1. tetragonal AgPbTeF [P4/nmm]: SOGGA hole conductivity effective mass (directional harmonic mean) 0.493 m0, VRH shear modulus G 22.77 GPa, Hill Young's modulus E_H 60.83 GPa, elastic stiffness coefficient c11 98.74 GPa, elastic stiffness coefficient c12 50.06 GPa
2. Nb6AgPd3 [Amm2]: DFT-r2SCAN cell parameter a 4.683 Å, lattice parameter b 4.686 Å, lattice constant c 15.49 Å, crystal density 9.619 g/cc, mean NN distance 2.769 Å
3. triclinic Ga₂Cu₂Se₂TeS [P1]: r²SCAN0 calculated E_g^dir 2.327 eV
4. rhombohedral In₃MgCa₃Sr [R3̄m], R3̄m site ordering, fraction of unlike pairs = 25%: SevenNet-0 (machine-learned potential) V/N 30.4 A^3/atom
5. tetragonal LiO₂ [P4₂/mnm]: MACE-MPA-0 (machine-learned potential) (remark: doubtful: it relaxed to a cell whose proportions differ from the given one's by over 8%) V/N 10.1 A^3/atom; vs observed: LiO2 (Fm-3m): volume = 8.59 Å³/atom (diffraction)
6. C10H10O4S2 [P-1], at 8 GPa: rVV10 calculated E_g 2.31 eV
7. tetragonal VCu₂NaS₄ [P4̄2m]: DFT-HSE06 cell parameter a 5.441 Å, lattice constant c 6.864 Å, crystal density 2.691 g/cc, mean NN distance 2.281 Å, d_min(S–first shell) 2.168 Å, maximum first-shell bond length around sulfur 2.305 Å
8. Mn2Ni4PtPd [Pmmm], +1.5% biaxial strain in the (001) plane: DFT-PBEsol V/N 12.2 A^3/atom
9. hexagonal WC [P-6m2]: PET-OMat-S (machine-learned potential) V/N 10.6 A^3/atom; vs observed: volume = 10.38 Å³/atom (300 K, diffraction)
10. hexagonal Lu₃O [P6₃/mcm]: DFT-PBEsol bulk elastic modulus 76 GPa
11. monoclinic C₁₆H₂₈N₂O₂Hg [C2]: r²SCAN+D3(BJ) hole conductivity effective mass (directional harmonic mean) 4.688 m0
12. Ge2CdBi2 [I4/mmm]: PBEsol+SOC V/N 25.2 A^3/atom